Calculated properties

DFT (LDA) run on CaCdGa₃ (I4̄m2) finished: E_form = -0.38 eV/atom
DFT (r2SCAN) run on Zn2Ga2O5 (R3m), +1.5% biaxial strain in the (10-10) plane finished: energy relative to the unstrained structure = 3.516 meV per atom, mean in-plane stress σ∥ (positive = tensile) = 3.445 GPa
hybrid DFT (HSE06) run on Y₂ZrP₃ (I4/mmm), (001) biaxial strain, ε = -0.5% finished: calculated band-gap energy = 0.00 eV
hybrid DFT (HSE06) run on VRu₂Si (P4/mmm) finished: calculated band-gap energy = 0.00 eV
DFT (r2SCAN) run on Zn₂Hg₂SeTe₃ (P3m1), (101̄0) in-plane biaxial strain of -2.4%, no out-of-plane cell relaxation finished: lowest q = 0 optical phonon frequency ν_opt (minus sign if imaginary) = 13.46 cm-1
MACE-MPA-0 (machine-learned potential) run on AgBPbO₄ (I4̄) finished: lowest q = 0 optical phonon frequency ν_opt (minus sign if imaginary) = 54.48 cm-1
DFT (r2SCAN) run on CaY₄ (I4/m) finished: bulk resistivity × MFP, c direction = 11.43 10⁻¹⁶ Ω m²
rev-vdW-DF2 run on SrIrIn₂ (Cmcm) finished: DOS within ~0.4 eV of EF = 0.526 states/eV per atom
PBEsol+D3(BJ) run on KNaSb₂O₄ (C2) (remark: doubtful) finished: hole effective mass (harmonic mean over directions) = 1.443 m₀
DFT-PBEsol run on Y₅B (R3̄m) finished: E_form = 0.05 eV/atom
hybrid DFT (HSE06) run on InAl3Sb4 (I-42m) finished: calculated band-gap energy = 1.58 eV
DFT-PBEsol run on V₄SiTe₈ (F4̄3m) finished: lowest q = 0 optical phonon frequency ν_opt (minus sign if imaginary) = 69.55 cm-1
DFT (r2SCAN) run on fluorite-type nickel disilicide, under uniaxial strain of +3% in the [110] direction finished: DOS within ~0.2 eV of EF = 0.271 states/eV per atom, average band velocity magnitude at EF = 6.604 10⁵ m/s, direction-averaged Drude plasma frequency = 5.426 eV, direction-averaged ρλ = 13.75 10⁻¹⁶ Ω m², energy relative to the unstrained structure = 4.937 meV per atom, σ (uniaxial, tension positive) = 4.383 GPa; vs experiment: unstrained NiSi2 (Fm-3m): plasma energy = 4.6 eV (Drude fit to optical constants)
DFT-PBEsol run on cubic lanthanum iron oxide (remark: doubtful) finished: volume per atom = 11.0 Å³/atom; vs experiment: LaFeO3 (Pnma): volume = 12.11 Å³/atom (diffraction)
hybrid DFT (HSE06) run on TiRh3 (Pm-3m), -3% uniaxial strain along [111] (remark: without LO-TO splitting) finished: highest optical phonon frequency at Γ = 261 cm-1
HISS run on Rb2PdF3Cl (Amm2), on the lattice of K2PdF3Cl finished: calculated band-gap energy = 4.60 eV
PET-OMat-S (machine-learned potential) run on Co₃IrNi (Cm) finished: aggregate shear-wave velocity VS = 2.852 km/s, Debye temperature from elastic constants = 413.9 K
r²SCAN+SOC run on Lu4PAsBi2 (P2/m) finished: DOS within ~0.2 eV of EF = 0.175 states/eV per atom
DFT-PBEsol run on C49 titanium disilicide finished: E_form = -0.67 eV/atom; vs experiment: TiSi2 (Fddd): formation enthalpy = -170.9 kJ/mol (powder, high-temperature calorimetry)
AM05+U run on zinc metasilicate (Amm2) (remark: doubtful) finished: hole effective mass (harmonic mean over directions) = 1.770 m₀
DFT (r2SCAN) run on Al₅AgSe₈ (F4̄3m) finished: volume per atom = 21.9 Å³/atom
DFT (LDA) run on V₃Te (Pm3̄n) finished: polycrystalline Poisson's ratio ν (Hill average) = 0.268, polycrystalline longitudinal sound velocity = 6.531 km/s, aggregate shear-wave velocity VS = 3.675 km/s, Debye temperature from elastic constants = 506.6 K
hybrid DFT (HSE06) run on Sr₂LaNbO₆ (R3̄) finished: calculated band-gap energy = 4.76 eV
DFT (r2SCAN) run on In₂C₃N₆ (C2/m) (remark: doubtful) finished: hole effective mass (harmonic mean over directions) = 2.547 m₀
PET-OMAD-S (machine-learned potential) run on Hf₂PdAg₃ (P4mm) finished: elastic constant C44 = 63.86 GPa, polycrystalline Poisson's ratio ν (Hill average) = 0.393
DFT-PBEsol run on MgTi₂Cu₃ (P4/mmm) finished: E_form = -0.07 eV/atom
hybrid DFT (HSE06) run on K2TeCl4 (I4/mmm) finished: calculated band-gap energy = 2.99 eV
DFT-PBEsol run on Mo3WO12 (Cm), at 4 GPa (remark: without LO-TO splitting) finished: highest optical phonon frequency at Γ = 1034 cm-1
DFT (r2SCAN) run on cesium hexafluoroniobate(V) (R3̄m) finished: E_form = -3.40 eV/atom
DFT-PBEsol run on NiZrF6 (R-3) (remark: without LO-TO splitting) finished: highest optical phonon frequency at Γ = 651 cm-1
DFT-PBEsol run on rock-salt tantalum(IV) carbide, (110) biaxial strain, ε = +1.6% finished: EPC constant λ = 0.846, conduction-electron mean free path at 300 K = 4.150 nm; vs experiment: unstrained TaC (rock salt, Fm-3m): electron–phonon coupling constant = 0.65 (powder, by McMillan's formula, specific heat and Tc with McMillan formula)
DFT-PBEsol run on AgSn₂ (Pnnm) finished: volumetric mass density = 7.696 g/cm^3, mean NN distance = 2.727 angstrom, a = 4.633 angstrom, b lattice parameter = 7.343 angstrom, lattice parameter c = 4.379 angstrom, mean bond length between the Ag site and its 6 nearest neighbours = 2.782 angstrom